When ordered Zr0.5Hf0.5GeSb (P4mm) is calculated with PBEsol, the mean density of states in a window of roughly ±0.2 eV centred on EF is 0.338 states/eV per atom, the shear modulus (VRH average) is 84.04 GPa, the polycrystalline Young's modulus (Hill) is 201.2 GPa, the stiffness matrix element C11 is 193.5 GPa, the stiffness matrix element C12 is 70.54 GPa and the stiffness matrix element C13 is 61.45 GPa.
We ran CAM-B3LYP on ordered Hf0.8Ti0.2S1.2Se0.8 (P3m1) (-0.5% axial strain in the [1-100] direction) and found that its calculated smallest direct gap is 3.398 eV.
When Al3BP3As (Pmm2) ((001) biaxial strain, ε = -1.5%) is calculated with PBEsol, the lowest zone-centre optic mode frequency (negative when imaginary) is 79.42 cm-1.
When Cd2MgS3 (P-3m1) is calculated with r2SCAN, the stiffness matrix element C33 is 139.5 GPa, the stiffness matrix element C44 is 41.32 GPa, the Poisson's ratio (Voigt–Reuss–Hill average) is 0.278, the longitudinal sound velocity vl (polycrystalline) is 5.310 km s⁻¹, the transverse sound velocity vt of the polycrystalline aggregate is 2.943 km s⁻¹ and the elastic Debye temperature θD is 362.8 K.
When CoBa3O6 (C2/m) is calculated with HSE06, the V/N is 15.9 Å³ per atom.
When Sn3TiS3Se5 (P3m1) is calculated with rVV10, the calculated E_gap is 0.25 eV.
When PtRhTi (P63/mmc) is calculated with r2SCAN, the c-axis resistivity–mean free path product is 8.620 10⁻¹⁶ Ω m².
When BaS (barium sulfide) (P63/mmc) is calculated with PET-OMAD-S (machine-learned potential) (remark: without LO-TO splitting), the highest-frequency Γ mode without LO–TO splitting is 243 cm-1. Experimentally, BaS (Fm-3m) has a highest zone-centre phonon of 150 cm⁻¹ (infrared reflection TO mode).